r2SCAN meta-GGA predicts that CrV₂MoN₄ [P3m1, No. 156] (ordered P3m1 structure with 9% unlike-atom pairs) has a lattice constant a of 2.755 Å, a c-axis lattice parameter of 10.71 Å, a density ρ of 7.218 g cm⁻³ and a mean NN distance of 2.055 Å.
DFT (PBEsol) predicts that CrAl₃ [I4/mmm, No. 139] (uniaxial strain ∥ [001]: -1%) (remark: not the ground state) has a lattice constant a of 3.800 Å, a c-axis lattice parameter of 15.79 Å, a density ρ of 3.872 g cm⁻³, a mean NN distance of 2.687 Å, a shortest Cr–neighbor distance in the first coordination shell of 2.687 Å and a longest Cr bond length in the first coordination shell of 2.757 Å.
r2SCAN meta-GGA gives PdCu₂Te₆ [P3̄1m, No. 162] ((0001) in-plane biaxial strain of +0.5%) a lattice constant a of 7.013 Å, a c-axis lattice parameter of 5.109 Å, a density ρ of 7.625 g cm⁻³, a mean NN distance of 2.710 Å, a shortest Cu–neighbor distance in the first coordination shell of 2.714 Å and a longest Cu bond length in the first coordination shell of 2.714 Å.
In the lab, unstrained Au5Sn (ζ', R32) shows a density of 16300 kg/m³, or 16.3 g/cm³. In the lab, unstrained Au5Sn (R32) shows a = 5.092, c = 14.333 Å (diffraction). r2SCAN meta-GGA gives Au₅Sn [R32, No. 155] ((112̄0) in-plane biaxial strain of -3%) a lattice constant a of 5.092 Å, a c-axis lattice parameter of 14.10 Å, a density ρ of 16.70 g cm⁻³, a mean NN distance of 2.869 Å, a shortest Sn–neighbor distance in the first coordination shell of 2.876 Å and a longest Sn bond length in the first coordination shell of 3.138 Å.
r2SCAN+rVV10 gives Cu₂Se₃ [Cmcm, No. 63] ((010) in-plane biaxial strain of +1.6%) a lattice constant a of 6.394 Å, a cell length b of 12.55 Å, a c-axis lattice parameter of 5.367 Å, a density ρ of 5.612 g cm⁻³, a mean NN distance of 2.405 Å and a shortest Cu–neighbor distance in the first coordination shell of 2.444 Å.
r2SCAN meta-GGA gives Ba2HgSbBi [Cmc21] (-1.5% biaxial strain in the (001) plane) a lattice constant a of 4.912 Å, a cell length b of 18.42 Å, a c-axis lattice parameter of 8.568 Å, a density ρ of 6.907 g cm⁻³, a mean NN distance of 3.188 Å and a shortest Ba–neighbor distance in the first coordination shell of 3.452 Å.
r2SCAN meta-GGA predicts that a sheet of CrOCl has a lattice constant a of 3.190 Å, a cell length b of 3.868 Å, a mean NN distance of 2.096 Å, a thickness d from the bottommost to the topmost atom of 5.072 Å, a shortest Cl–neighbor distance in the first coordination shell of 2.325 Å and a longest Cl bond length in the first coordination shell of 2.325 Å.
r2SCAN meta-GGA gives TiSnPt₂S₈ [C2/m, No. 12] a lattice constant a of 11.85 Å, a cell length b of 7.137 Å, a c-axis lattice parameter of 7.172 Å, a density ρ of 5.341 g cm⁻³, a mean NN distance of 2.417 Å and a lattice parameter β (conventional cell) of 123.5 degrees.
DFT (PBEsol) predicts that SnGeSi₆ [C2, No. 5] (ordered I4̄ structure) has a lattice constant a of 7.921 Å, a cell length b of 11.17 Å, a c-axis lattice parameter of 5.606 Å, a density ρ of 3.405 g cm⁻³ and a mean NN distance of 2.388 Å.
r2SCAN meta-GGA gives TiTaIrCo₅ [Pmm2, No. 25] a lattice constant a of 3.633 Å, a cell length b of 3.636 Å, a c-axis lattice parameter of 7.252 Å, a density ρ of 12.41 g cm⁻³ and a mean NN distance of 2.531 Å.
Experiment gives ZrTe5 (Cmcm) a = 3.987, b = 14.53, c = 13.724 Å (on the paper's own axes). Experiment gives unstrained ZrTe5 (Cmcm) a density of 6.102 g/cm³ (X-ray lattice constants). r2SCAN+D3(BJ) gives ZrTe₅ (zirconium pentatelluride) [Cmcm, No. 63] (uniaxial strain ∥ [001]: -1.5%) a lattice constant a of 4.031 Å, a cell length b of 14.78 Å, a c-axis lattice parameter of 13.47 Å, a density ρ of 6.037 g cm⁻³, a mean NN distance of 2.885 Å and a shortest Zr–neighbor distance in the first coordination shell of 2.956 Å.
Measurements on Te (metallic, P3121) find a density of 6.25 g/cm³ (293 K). rev-vdW-DF2 predicts that Te [P41] has a lattice constant a of 4.289 Å, a c-axis lattice parameter of 7.263 Å, a density ρ of 6.343 g cm⁻³, a mean NN distance of 2.860 Å and a minimum nearest-neighbour distance for Te of 2.860 Å.